| crystal | symmetry | system | experiment | functional | remark | volume per atom [Å3/atom] |
|---|---|---|---|---|---|---|
| orthorhombic Ag1 Cu2 Ni1 | Pmm2, No. 25 | - | - | PET-OMat-S (machine-learned potential) | - | 13.1 |
| tetragonal BaTiO3 | P4mm | -0.75% biaxial strain in the (100) plane | unstrained BaTiO3 (P4mm): volume 12.86 Å³/atom (diffraction) | CHGNet 0.3.0+D3(BJ) (machine-learned potential) | - | 13.0 |
| cubic Ba3 Sr1 Te4 | Pm-3m, No. 221 | -2% uniaxial strain along [110] | - | MACE-MPA-0 (machine-learned potential) | - | 42.6 |
| rhombohedral Fe1 O3 V1 | R3c, No. 161 | +3% biaxial strain in the (0001) plane | - | DFT-PBEsol | doubtful | 9.9 |